With DFT-LDA, we obtain for rock-salt CsCl in Fm-3m (remark: without LO-TO splitting) a top zone-centre optical mode of 118 cm-1. As measured, CsCl (Pm-3m) has a highest zone-centre phonon of 101 cm⁻¹ (film, far-infrared transmission).
With PET-OMat-S (machine-learned potential), we obtain for Hf2Nb2CN3 in Pm ((001)-plane biaxial strain: +0.75%) an E(ε) − E(0) of 1.919 meV per atom and a mean in-plane stress σ∥ (positive = tensile) of 3.573 GPa.